anti-Ruddlesden-Popper Na4OI2: calculated and measured properties

Lattice constant c. Calculations give 15.88 Å with PBEsol, 16.05 Å with HSE06 and 15.94 Å with r2SCAN. In the lab it is 15.94 Å (diffraction) and 16.02 Å (Guinier X-ray powder diffraction).

Bulk modulus. Calculations give 26 GPa with r²SCAN+rVV10, 20 GPa with PBE and 23.6 GPa with r2SCAN. Measurements give 52 GPa (tetragonal).

Lattice constant a. Calculations give 4.655 Å with HSE06, 4.634 Å with PBEsol and 4.642 Å with r2SCAN. In the lab it is 4.655 Å (anti-K2NiF4 type) and 4.677 Å (Guinier X-ray powder diffraction).